Simulation summary

With PET-MAD-S 1.6 (machine-learned potential), we obtain for trigonal WMoN₂ (P3m1) a K_0 of 242 GPa. With MACE-MPA-0 (machine-learned potential), we obtain for tetragonal LaLuScCd₃ (I4/mmm) a K_0 of 55 GPa. With r2SCAN+rVV10, we obtain for SnPbW2S8 (P1) a K_0 of 30 GPa. With GGA-PBEsol, we obtain for monoclinic TaNb₅N₃ (Cm) a K_0 of 281 GPa. With HSE, we obtain for cubic NiCu₂Al (F4̄3m) a K_0 of 150 GPa. Calculations on monoclinic Cs₂TlGaSe₆ (Cm) with GGA-PBEsol yield a K_0 of 16 GPa. Calculations on tetragonal TaGaAl₂ (I4/mmm) with HSE yield a K_0 of 144 GPa. As measured, MgSe (Fm-3m) has a bulk modulus of 62.8 GPa (powder, energy-dispersive X-ray diffraction under pressure). Calculations on wurtzite magnesium selenide with r²SCAN yield a K_0 of 50 GPa. With GGA-PBEsol, we obtain for cubic Ba₂AuP (Fm3̄m) a K_0 of 44 GPa. Calculations on tetragonal LaAgSi (I4̄m2) with GGA-PBEsol yield a K_0 of 85 GPa. Calculations on SrCaMgPSb (Cmc21) with PET-OMAD-S (machine-learned potential) yield a K_0 of 40 GPa. Calculations on trigonal NbV₃W₂ (P3m1) with HSE yield a K_0 of 229 GPa. Calculations on cubic MgPtSn (F4̄3m) with HSE12 yield a K_0 of 102 GPa. Calculations on orthorhombic WMoRu₄Ag₂ (Amm2) with PET-OMAD-S (machine-learned potential) yield a K_0 of 227 GPa. Calculations on hexagonal Sr₂NiCuSb₂ (P6̄m2) with GGA-PBEsol yield a K_0 of 59 GPa. Calculations on rhombohedral InGa₅P₆ (R3) with PET-MAD-S 1.6 (machine-learned potential) yield a K_0 of 77 GPa. Calculations on tetragonal MoZn₂Ga (P4/mmm) with HSE yield a K_0 of 147 GPa. With GGA-PBEsol, we obtain for tetragonal Al₂BP₂As (I4̄m2) a K_0 of 97 GPa. With MACE-MPA-0 (machine-learned potential), we obtain for rhombohedral Rb₃MoO₃F₃ (R3) a K_0 of 28 GPa. With GGA-PBEsol, we obtain for HfPb2GeO8 (Cmm2) a K_0 of 176 GPa. Calculations on monoclinic Al₃ZnP₂ (C2/m) with PET-MAD-S 1.6 (machine-learned potential) yield a K_0 of 79 GPa. With rVV10, we obtain for rhombohedral SiBiTe₃ (R3̄) a K_0 of 26 GPa. Calculations on hexagonal Zr₆ZnP₂ (P6̄2m) with PET-OMat-S (machine-learned potential) yield a K_0 of 122 GPa. Calculations on orthorhombic WMoRu₅Ag (Amm2) with SevenNet-0 (machine-learned potential) yield a K_0 of 263 GPa. With PET-MAD-S 1.6 (machine-learned potential), we obtain for tetragonal FrRbK₂OI₂ (I4mm) a K_0 of 11 GPa. With GGA-PBEsol, we obtain for monoclinic Sn₄GeSe₆ (C2/m) a K_0 of 46 GPa. With GGA-PBEsol, we obtain for tetragonal NbVF₆ (I4/mmm) a K_0 of 98 GPa. With GGA-PBEsol, we obtain for hexagonal TiNiCuAl (P6̄m2) a K_0 of 157 GPa. Calculations on AgBO2 (I-42d) with MACE-MPA-0 (machine-learned potential) yield a K_0 of 178 GPa. With SevenNet-0 (machine-learned potential), we obtain for FeNi2Te4 (C2/m) a K_0 of 74 GPa. Calculations on PbGe2Si3N8 (R-3m) with DFT-LDA yield a K_0 of 237 GPa. Calculations on Pb4AsSbBr2 (P2/m) with GGA-PBEsol yield a K_0 of 39 GPa.